According to LDA (VWN), SnFe₃ [#221] (in the unit cell of Fe₃Ga) has a net magnetic moment μ of 1.52 μB per atom. When SnFe3 (P63/mmc) is measured, the net moment is 1.7 μB/atom (at 2 K, by SQUID magnetometry, on a single crystal).

According to TPSS, Fe₆ZrSi₆ [#191] (remark: doubtful) has a net magnetic moment μ of 0.00 μB per atom.